GdPt₂Ge₂ (P4/nmm); DFT (PBEsol); unit-cell parameter a: 4.265 Å; lattice parameter c: 10.05 Å; density ρ: 12.58 g cm⁻³; nearest-neighbor distance averaged over all atoms: 2.614 Å; shortest interatomic distance d_min: 2.412 Å
Ti4AlCN2 (P63/mmc); r2SCAN meta-GGA; unit-cell parameter a: 3.004 Å; lattice parameter c: 23.44 Å
CuCN₂ (Cmcm); r²SCAN+D3(BJ); unit-cell parameter a: 2.953 Å; b-axis length: 6.088 Å; lattice parameter c: 9.384 Å; density ρ: 4.077 g cm⁻³; nearest-neighbor distance averaged over all atoms: 1.421 Å; average interlayer spacing: 3.044 Å; vs experimental value: a = 2.992, b = 6.178, c = 9.4 Å (diffraction, on the paper's own axes)
Nb2Mo2S7Se (P3m1), As substituting for S (site 1 of 7), 1 in 21; r²SCAN+D3(BJ); unit-cell parameter a: 3.265 Å; lattice parameter c: 24.70 Å; mean dopant–neighbour distance over the 3 closest atoms: 2.597 Å; lattice volume change on a per-atom basis: 0.457 %
Ni₃Sn (P6₃/mmc), Fe_Sn, 1 in every 6 substituted; r2SCAN meta-GGA; unit-cell parameter a: 5.203 Å; lattice parameter c: 4.188 Å; mean dopant–neighbour distance over the 12 closest atoms: 2.551 Å; lattice volume change on a per-atom basis: -2.068 %
chalcopyrite AgAlTe₂, P_Al, 1 in every 8 substituted; r2SCAN meta-GGA; unit-cell parameter a: 6.386 Å; lattice parameter c: 12.14 Å; mean dopant–neighbour distance over the 4 closest atoms: 2.721 Å; lattice volume change on a per-atom basis: 0.660 %
Pb₃Sn₂S₂Te₃ (Cm); DFT (PBEsol); unit-cell parameter a: 7.542 Å; b-axis length: 4.364 Å; lattice parameter c: 17.95 Å
Zr3Al2 (P42/mnm); r2SCAN meta-GGA; unit-cell parameter a: 7.656 Å; lattice parameter c: 6.985 Å; density ρ: 5.315 g cm⁻³; nearest-neighbor distance averaged over all atoms: 2.783 Å; shortest interatomic distance d_min: 2.617 Å; vs experimental value: a = 7.632, c = 6.997 Å, density 5.34 g/cm³ (X-ray density)
Ba₄Cu₃O₆Se (Im3̄m); r2SCAN meta-GGA; unit-cell parameter a: 7.845 Å
full-Heusler MnCo₂Ge; r2SCAN meta-GGA; unit-cell parameter a: 5.685 Å; vs experimental value: a = 5.743 Å (L2_1 Heusler, bulk)
MgMoPd₆ (P4/mmm); r2SCAN meta-GGA; unit-cell parameter a: 3.905 Å; lattice parameter c: 7.866 Å
WMo₃Cu₂Al₁₀ (Cmmm), Nb_Mo (next to 12 Al), 1 in every 6 substituted; r2SCAN meta-GGA; unit-cell parameter a: 7.522 Å; b-axis length: 16.54 Å; lattice parameter c: 3.759 Å; mean dopant–neighbour distance over the 12 closest atoms: 2.803 Å; lattice volume change on a per-atom basis: 0.824 %
chalcopyrite MgSiAs₂ (I4̄2d), Au_Si, with 10% gold; r2SCAN meta-GGA; unit-cell parameter a: 5.893 Å; lattice parameter c: 10.89 Å; mean dopant–neighbour distance over the 4 closest atoms: 2.508 Å; lattice volume change on a per-atom basis: 1.087 %
Zn₂Sn₂As₃Sb (C2), Au_Zn, 1 in every 8 substituted; r2SCAN meta-GGA; unit-cell parameter a: 13.44 Å; b-axis length: 5.965 Å; lattice parameter c: 5.973 Å; mean dopant–neighbour distance over the 4 closest atoms: 2.558 Å; lattice volume change on a per-atom basis: 0.416 %
V₃Si (C2), Zn_Si, 1 in every 8 substituted; r2SCAN meta-GGA; unit-cell parameter a: 10.49 Å; b-axis length: 9.401 Å; lattice parameter c: 4.855 Å; mean dopant–neighbour distance over the 8 closest atoms: 2.513 Å; lattice volume change on a per-atom basis: 0.579 %
TaPt (Pmma); r2SCAN meta-GGA; unit-cell parameter a: 13.90 Å; b-axis length: 2.804 Å; lattice parameter c: 4.972 Å; density ρ: 19.34 g cm⁻³; nearest-neighbor distance averaged over all atoms: 2.792 Å; shortest interatomic distance d_min: 2.769 Å
A15 Nb₃Sn, Y_Nb, 1 in every 24 substituted; r2SCAN meta-GGA; unit-cell parameter a: 5.336 Å; mean dopant–neighbour distance over the 14 closest atoms: 3.176 Å; lattice volume change on a per-atom basis: 1.796 %
MnCO3 (P2/c); r2SCAN meta-GGA (remark: not the ground state); unit-cell parameter a: 3.808 Å; b-axis length: 4.782 Å; lattice parameter c: 6.082 Å
NbCoGe (Pnma); r2SCAN meta-GGA; unit-cell parameter a: 6.314 Å; b-axis length: 3.730 Å; lattice parameter c: 7.100 Å; density ρ: 8.917 g cm⁻³; nearest-neighbor distance averaged over all atoms: 2.442 Å; shortest interatomic distance d_min: 2.335 Å
In₂Po₅, Zn_In in a sheet, 1 in every 10 substituted; r2SCAN meta-GGA; unit-cell parameter a: 4.454 Å; b-axis length: 17.21 Å; thickness between the outermost atoms: 4.372 Å; mean dopant–neighbour distance over the 4 closest atoms: 2.786 Å; ΔA_atom/A_atom: -1.116 %
ZnInPS (R3m), Ga substituting for Zn, 1 in 7; r2SCAN meta-GGA; unit-cell parameter a: 4.064 Å; lattice parameter c: 19.44 Å; mean dopant–neighbour distance over the 4 closest atoms: 2.553 Å; lattice volume change on a per-atom basis: 1.021 %
Pd₅PbSb (P4/mmm); r2SCAN meta-GGA; unit-cell parameter a: 4.085 Å; lattice parameter c: 7.505 Å; density ρ: 11.42 g cm⁻³; nearest-neighbor distance averaged over all atoms: 2.717 Å; mean bond length at the Sb site for 8-fold coordination: 2.649 Å
InAl₄N₅ (I4̄), C_N (next to 3 Al and 1 In), 1 in every 20 substituted; r2SCAN meta-GGA; unit-cell parameter a: 7.095 Å; lattice parameter c: 4.525 Å; mean dopant–neighbour distance over the 4 closest atoms: 2.023 Å; lattice volume change on a per-atom basis: 0.903 %
ZrNi₂Sb (P6₃/mmc), Al_Ni, 1 in every 16 substituted; r2SCAN meta-GGA; unit-cell parameter a: 4.215 Å; lattice parameter c: 8.369 Å; mean dopant–neighbour distance over the 11 closest atoms: 2.755 Å; lattice volume change on a per-atom basis: 1.842 %